Computed values

Compound  Space group  Theory  Remark  Result  experimental value
MnCo2Pt  Fm-3m  r2SCAN meta-GGA  -  maximum local moment m_max 3.65 μB; net magnetization 1.81 T; unsigned degree of spin polarisation at EF 56 %; energy of the lowest non-ferromagnetic order relative to the ferromagnetic state 152 meV per magnetic atom  -
Ti3PtP2  Pmma  r2SCAN+rVV10  -  maximum local moment m_max 0.56 μB; net magnetization 0.00 T; unsigned degree of spin polarisation at EF 0.00 %; energy of the lowest non-ferromagnetic order relative to the ferromagnetic state -13 meV per magnetic atom  -
Sr7LaTi2V6O24  Amm2  r2SCAN meta-GGA  -  maximum local moment m_max 1.04 μB; net magnetization 0.18 T; unsigned degree of spin polarisation at EF 100 %; energy of the lowest non-ferromagnetic order relative to the ferromagnetic state 5 meV per magnetic atom  -
TcAu2Tl5  I4/mcm  r2SCAN meta-GGA  -  maximum local moment m_max 2.05 μB; net magnetization 0.13 T; unsigned degree of spin polarisation at EF 17 %; energy of the lowest non-ferromagnetic order relative to the ferromagnetic state 31 meV per magnetic atom  -
Ti4Mn3Al  R-3m  r2SCAN meta-GGA  -  maximum local moment m_max 3.29 μB; net magnetization 0.41 T; unsigned degree of spin polarisation at EF 54 %; energy of the lowest non-ferromagnetic order relative to the ferromagnetic state 111.9 meV per magnetic atom  -
KFe2P4  I4/mmm  r2SCAN meta-GGA  -  maximum local moment m_max 0.88 μB; net magnetization 0.00 T; unsigned degree of spin polarisation at EF 0.00 %; energy of the lowest non-ferromagnetic order relative to the ferromagnetic state -8 meV per magnetic atom  -
Fe2Rh  P-3m1  r2SCAN meta-GGA  -  maximum local moment m_max 3.28 μB; net magnetization 2.12 T; unsigned degree of spin polarisation at EF 19 %; energy of the lowest non-ferromagnetic order relative to the ferromagnetic state 156 meV per magnetic atom  -
CrFeCoAl  P4/nmm  r2SCAN meta-GGA  -  maximum local moment m_max 2.43 μB; net magnetization 0.26 T; unsigned degree of spin polarisation at EF 65 %; energy of the lowest non-ferromagnetic order relative to the ferromagnetic state -167 meV per magnetic atom  CrFeCoAl (alloy, Pm-3m): saturation moment per atom 0.5 μB (SQUID magnetometry at 8 K)
CoGaNbO6  Pna21  r2SCAN+U  -  maximum local moment m_max 2.99 μB; net magnetization 0.00 T; energy of the lowest non-ferromagnetic order relative to the ferromagnetic state -37 meV per magnetic atom  -
KFe2Sb2  Cmmm  r2SCAN meta-GGA  -  maximum local moment m_max 3.05 μB; net magnetization 0.00 T; unsigned degree of spin polarisation at EF 0.00 %; energy of the lowest non-ferromagnetic order relative to the ferromagnetic state -145 meV per magnetic atom  -
FeRhIn6  Pmn21  r2SCAN meta-GGA  -  maximum local moment m_max 2.07 μB; net magnetization 0.00 T; unsigned degree of spin polarisation at EF 0.00 %; energy of the lowest non-ferromagnetic order relative to the ferromagnetic state -36 meV per magnetic atom  -
rhombohedral BiFeO3  R3c  r2SCAN+U  -  maximum local moment m_max 3.90 μB; net magnetization 0.00 T; energy of the lowest non-ferromagnetic order relative to the ferromagnetic state -210 meV per magnetic atom  ordered moment 3.7 μB (perovskite, for Fe, neutron diffraction); BiFeO3 (R3c): saturation magnetisation 0.0146 T (nanostructure, 300 K, weak ferromagnetism, nanocrystalline film, from hysteresis loop)
Mn7Fe16O32  P-1  r2SCAN+U  -  maximum local moment m_max 4.13 μB; net magnetization 1.01 T; energy of the lowest non-ferromagnetic order relative to the ferromagnetic state -200 meV per magnetic atom  -
NiIn3O6  R3  r2SCAN+U  -  maximum local moment m_max 1.08 μB; net magnetization 0.10 T; energy of the lowest non-ferromagnetic order relative to the ferromagnetic state 2 meV per magnetic atom  -
TlYbZnCl7  P-1  r2SCAN meta-GGA  the magnetic order is undecided  maximum local moment m_max 0.87 μB; energy of the lowest non-ferromagnetic order relative to the ferromagnetic state -2 meV per magnetic atom  -
VRh  I41/amd  r2SCAN meta-GGA  the magnetic order is undecided  maximum local moment m_max 0.71 μB; net magnetization 0.00 T; unsigned degree of spin polarisation at EF 0.00 %; energy of the lowest non-ferromagnetic order relative to the ferromagnetic state -4 meV per magnetic atom  -
TiTaCr  C2/c  r2SCAN meta-GGA  -  maximum local moment m_max 2.63 μB; net magnetization 0.00 T; unsigned degree of spin polarisation at EF 0.00 %  -
OsV2O6  P-421m  r2SCAN meta-GGA  -  maximum local moment m_max 1.01 μB; net magnetization 0.26 T; unsigned degree of spin polarisation at EF 79 %; energy of the lowest non-ferromagnetic order relative to the ferromagnetic state -75 meV per magnetic atom  -
TiVBe4  F-43m  r2SCAN meta-GGA  -  maximum local moment m_max 1.81 μB; net magnetization 0.51 T; unsigned degree of spin polarisation at EF 57 %; energy of the lowest non-ferromagnetic order relative to the ferromagnetic state 15 meV per magnetic atom  -
CoNi4GeTe2  R3m  r2SCAN meta-GGA  the magnetic order is undecided  maximum local moment m_max 0.72 μB; net magnetization 0.00 T; unsigned degree of spin polarisation at EF 0.00 %; energy of the lowest non-ferromagnetic order relative to the ferromagnetic state -4 meV per magnetic atom  -
ZnFeInO4  C2/m  r2SCAN+U  -  maximum local moment m_max 3.84 μB; net magnetization 0.00 T; energy of the lowest non-ferromagnetic order relative to the ferromagnetic state -114 meV per magnetic atom  -
FeF3  Pmma  r2SCAN+U  -  maximum local moment m_max 3.88 μB; net magnetization 0.00 T; energy of the lowest non-ferromagnetic order relative to the ferromagnetic state -87 meV per magnetic atom  FeF3 (R-3c): saturation magnetisation 0.00402 T (300 K, weak ferromagnetic moment); FeF3 (pyrochlore, Fd-3m): ordered moment 3.32 μB (for Fe, neutron diffraction)
Mg6ZnFe17O31N  P1  r2SCAN meta-GGA  -  maximum local moment m_max 3.79 μB; net magnetization 0.10 T; energy of the lowest non-ferromagnetic order relative to the ferromagnetic state -364 meV per magnetic atom  -
Mn2IrSi  I-4m2  r2SCAN meta-GGA  -  maximum local moment m_max 3.48 μB; net magnetization 0.00 T; unsigned degree of spin polarisation at EF 0.00 %; energy of the lowest non-ferromagnetic order relative to the ferromagnetic state -250.8 meV per magnetic atom  -
TlCrTe2  P-3m1  r2SCAN meta-GGA  the magnetic order is undecided  maximum local moment m_max 3.26 μB; net magnetization 0.30 T; unsigned degree of spin polarisation at EF 72 %; energy of the lowest non-ferromagnetic order relative to the ferromagnetic state 0.0 meV per magnetic atom  -
La2NbAg  P4/nmm  r2SCAN meta-GGA  the magnetic order is undecided  maximum local moment m_max 0.30 μB; net magnetization 0.14 T; unsigned degree of spin polarisation at EF 13 %; energy of the lowest non-ferromagnetic order relative to the ferromagnetic state 0.0 meV per magnetic atom  -
TiFeBe4  P63mc  r2SCAN meta-GGA  -  maximum local moment m_max 0.75 μB; net magnetization 0.00 T; energy of the lowest non-ferromagnetic order relative to the ferromagnetic state -3 meV per magnetic atom  -
MoMn7As6  Cm  r2SCAN+rVV10  -  maximum local moment m_max 3.87 μB; net magnetization 0.54 T; unsigned degree of spin polarisation at EF 0.00 %; energy of the lowest non-ferromagnetic order relative to the ferromagnetic state -59.5 meV per magnetic atom  -
SrMn(CO3)2  P21/c  r2SCAN+U  -  maximum local moment m_max 4.23 μB; net magnetization 0.00 T; energy of the lowest non-ferromagnetic order relative to the ferromagnetic state -4 meV per magnetic atom  -
MnAlBO5  Pnnm  r2SCAN+U  -  maximum local moment m_max 2.51 μB; net magnetization 0.00 T; energy of the lowest non-ferromagnetic order relative to the ferromagnetic state -6 meV per magnetic atom  -
Ge2TaSe4  P-3m1  r2SCAN+rVV10  the magnetic order is undecided  maximum local moment m_max 0.46 μB; net magnetization 0.06 T; unsigned degree of spin polarisation at EF 52 %; energy of the lowest non-ferromagnetic order relative to the ferromagnetic state 1 meV per magnetic atom  -
SrY2NiO5  P21/c  r2SCAN+U  -  maximum local moment m_max 1.61 μB; net magnetization 0.00 T; energy of the lowest non-ferromagnetic order relative to the ferromagnetic state -4 meV per magnetic atom  -